DFT results

β-Sn (space group I41/amd), -1.5% uniaxial strain along [110]; HSE06; density of states within about 0.2 eV of the Fermi energy 0.413 states/eV per atom; mean carrier speed at the Fermi energy 14.23 10⁵ m/s
ordered Sn2.5Si1.5Pb (space group R3m); MN15-L; density of states within about 0.2 eV of the Fermi energy 0.310 states/eV per atom
InAl2P2As (space group Imm2); r2SCAN; formation energy -0.6 eV atom⁻¹
PtCuNi2 (space group P4/mmm); PBEsol; density of states within about 0.4 eV of the Fermi energy 1.400 states/eV per atom; spin polarisation near the Fermi level -27.97 %; max. Γ phonon freq. (computed cell) 281.9 1/cm; maximum local spin moment 0.481 μ_B; mixing energy relative to PtNi3 and PtCu3 in the Pm-3m structure 33.34 meV/atom
Pb2Ge3 (space group C2/m); PET-OMAD-S (machine-learned potential); Voigt–Reuss–Hill shear modulus 18.46 GPa; E_Hill 48.53 GPa; Poisson's ratio (Voigt–Reuss–Hill average) 0.314; vL (polycrystal) 3.095 km/s; shear sound speed (polycrystalline) 1.611 km/s; Debye temperature ΘD from the average sound velocity 173.7 K
sodalite-type Mg4P6N12S; MS1; average volume per atom 12 Å3/atom [experiment: volume 12.37 Å³/atom (diffraction)]
γ-InSe (space group R3m), -1.6% uniaxial strain along [11-20]; r²SCANh; theoretical minimum direct band gap 1.364 eV [experiment: unstrained InSe (rhombohedral, R3m): smallest direct gap 1.35 eV]
RbNa2H3 (space group Immm); MACE-MPA-0 (machine-learned potential) (remark: without LO-TO splitting); ω_max(Γ) 913 1/cm
β-sodium thioantimonate; PET-MAD-S 1.6+D3(BJ) (machine-learned potential); average volume per atom 22 Å3/atom [experiment: Na3SbS4 (P-421c): volume 23.39 Å³/atom (diffraction)]
BaMgZnGa2 (space group I-4m2), +2% uniaxial strain parallel to [110]; r2SCAN (remark: without LO-TO splitting); ω_max(Γ) 227 1/cm
ordered Mg0.4Cd0.6O (space group Imm2); rev-vdW-DF2; formation energy -1.8 eV atom⁻¹
Ta2Ti3Ni (space group R-3m); HSE06 (remark: doubtful: it includes the strain energy of another functional's geometry); formation energy -0.1 eV atom⁻¹
SrMg2Cu2 (space group I4/mmm); PBEsol; bulk modulus B0 47 GPa
silica (space group R32); OFR2; average volume per atom 16 Å3/atom [experiment: SiO2 (P3121): volume 12.58 Å³/atom (diffraction)]
Sc2NiGa3 (space group P3m1); r²SCAN+rVV10; formation energy -0.7 eV atom⁻¹
PtCu2 (space group Fm-3m), on the lattice of PtAl2; PBEsol (remark: without LO-TO splitting); ω_max(Γ) 162 1/cm